* AgGaSnSe₄ (I4̄, No. 82): r2SCAN meta-GGA crystallographic density Dx 5.281 g/cc, mean distance to the closest neighbouring atom 2.477 Å, a 5.960 Å, unit cell dimension c 10.84 Å, mean distance between the tin site and the 4 closest atoms 2.559 Å [measured: AgGaSnSe4 (tetragonal): density = 5.419 g/cm³ (calculated from X-ray cell)]
* Ba₄GeP (P4/mmm, No. 123), +5.4% shear strain between [110] and [001]: MACE-MPA-0 (machine-learned potential) strain energy 2.106 meV atom⁻¹, tangential stress 0.298 GPa
* RbLiCdS₂ (I4̄m2, No. 119): rSCAN mean atomic volume 24.3 Å³ per atom
* Tl₂H₂I₃Br (Fmm2, No. 42): HISS lowest Γ-point phonon frequency excluding acoustic modes (imaginary reported as negative) -44.15 cm-1
* SrCaSc4O8 (F-43m), +2.25% biaxial strain in the (110) plane: r2SCAN meta-GGA (remark: without LO-TO splitting) maximum zone-center phonon frequency (no LO-TO splitting) 629 cm-1
* ordered Sc₀.₅Ga₀.₅N (P4/nmm, No. 129), on the lattice of ScInN2: DFT-LDA (remark: doubtful: a control may not isolate what it is meant to, or may not be quite as described) calculated Eg (direct) 0.670 eV
* LaCr2Si2C (P4/mmm), +0.5% uniaxial strain along [001]: r²SCAN+rVV10 DOS near EF (about ±0.2 eV) 0.566 states/eV per atom, strain energy 0.296 meV atom⁻¹, uniaxial normal stress (compression negative) 1.285 GPa
* Ta₆AlGe (Pm3̄, No. 200): rSCAN (remark: doubtful: it includes the strain energy of another functional's geometry) formation energy -0.17 eV/atom
* ordered Ti₀.₅Hf₀.₅S₀.₅Se₁.₅ (P3m1, No. 156): PBEsol+DMFT long-time d-shell moment in the paramagnet (maximum over sites) 0.063 Bohr magnetons, maximum instantaneous local moment of a d shell 1.453 Bohr magnetons, mass enhancement m*/m 1.082
* ordered Ga₁.₅Al₀.₅NAs (Cm, No. 8): r2SCAN meta-GGA shortest Ga–neighbor distance in the first coordination shell 1.959 Å, largest Ga–ligand distance in the first coordination shell 2.436 Å
* Na₂ZnSnSe₃S (Cm, No. 8): DFT (PBEsol) (remark: doubtful) directionally averaged hole effective mass (harmonic mean) 1.025 m_e
* Cd₆S₂Te₃Se (Cm, No. 8): r2SCAN meta-GGA (remark: without LO-TO splitting) maximum zone-center phonon frequency (no LO-TO splitting) 264 cm-1
* B8 barium oxide: HSE06 hybrid DFT mean atomic volume 20.4 Å³ per atom
* V₃Ru₂Ir (C2/m, No. 12): PET-OMat-S (machine-learned potential) G_Hill 78.63 GPa, E_Hill 212.6 GPa, νH 0.352, vL (polycrystal) 5.599 km s⁻¹, transverse sound velocity vt of the polycrystalline aggregate 2.678 km s⁻¹, elastic-constant Debye temperature TD 373.7 K
* TiIrPt₂ (P4/mmm, No. 123): r2SCAN meta-GGA a 3.861 Å, unit cell dimension c 3.953 Å, crystallographic density Dx 17.76 g/cc, mean distance to the closest neighbouring atom 2.730 Å
* post-perovskite CaPtO₃: HSE06 hybrid DFT mean atomic volume 11.3 Å³ per atom [measured: volume = 11.40 Å³/atom (diffraction)]
* L10 VPt, -1% biaxial strain in the (001) plane: DFT (PBEsol) mean atomic volume 13.6 Å³ per atom [measured: unstrained VPt (P4/mmm): volume = 14.08 Å³/atom (diffraction)]
* Ag2Hf2NbPO10 (C2): DD-r²SCANH+SOC calculated electronic band gap 5.27 eV
* monoclinic aluminum niobate (C2/m, No. 12), -1.5% uniaxial strain along [010]: DFT (PBEsol) calculated electronic band gap 3.62 eV
* HfGaZn (Imma, No. 74): optB86b-vdW DOS near EF (about ±0.2 eV) 0.571 states/eV per atom
* Rb₂PtO₂ (Immm, No. 71): EV93 orientationally averaged electronic relative permittivity εr,∞ 4.233, mean long-wavelength refractive index 2.057
* TaHfMo2P4 (Pmm2): r²SCAN+SOC mean atomic volume 15.6 Å³ per atom
* cubic perovskite potassium tantalate, -1.2% uniaxial strain along [001]: DFT (PBEsol) orientationally averaged electronic relative permittivity εr,∞ 5.441, mean long-wavelength refractive index 2.333, ne − no -0.009 [measured: unstrained KTaO3 (Pm-3m): electronic permittivity = 4.592; unstrained KTaO3 (cubic perovskite, Pm-3m): refractive index = 2.24 (single crystal, paraelectric phase)]
* Nb₃Ru (Pm3̄n, No. 223): HISS (remark: doubtful: it includes the strain energy of another functional's geometry) ΔE (vs. P4/mmm phase) 38.34 meV atom⁻¹